Co1 Fe2 Ni9 (P4/mmm) was studied in LDA, where its volume equals 10 Å³/atom.
Au8 Sc1 Ta1 (P4/m) was studied in PBEsol, where its volume equals 17 Å³/atom.
C10H8FNO2S (P-1) was studied in SevenNet-0+D3(BJ) (machine-learned potential), where its volume equals 10 Å³/atom. As measured, it has a volume of 10.51 Å³/atom (113 K, diffraction).
Within SevenNet-0 (machine-learned potential), alamosite (lead metasilicate) is found to have a volume of 16 Å³/atom. As measured, it has a volume of 14.79 Å³/atom (diffraction).